Calculated properties

Q: What does GGA-PBEsol give for xenotime yttrium(III) phosphate (I41/amd)?
A: The compression modulus is 147 GPa.
Experiment gives it a bulk modulus of 132 GPa (zircon, ultrasound).

Q: What does PET-OMat-S (machine-learned potential) give for CdGa2Se3Te (P1)?
A: The compression modulus is 30 GPa.

Q: What does DFT-LDA give for BaSrPb2Br8 (P-1)?
A: The compression modulus is 22 GPa.

Task: estimate the HSE result for CaCuAsN (P4/nmm).
Answer: compression modulus 91 GPa

Task: estimate the PET-OMat-S (machine-learned potential) result for ZnCu3Sc2 (P-3m1).
Answer: compression modulus 93 GPa

Task: estimate the GGA-PBEsol result for Al3Cu2Ni (Imma).
Answer: compression modulus 125 GPa

Task: estimate the PET-MAD-S 1.6 (machine-learned potential) result for Al4N3P (Cm).
Answer: compression modulus 161 GPa

Task: estimate the SevenNet-0 (machine-learned potential) result for NiZnAl (P42/mmc).
Answer: compression modulus 105 GPa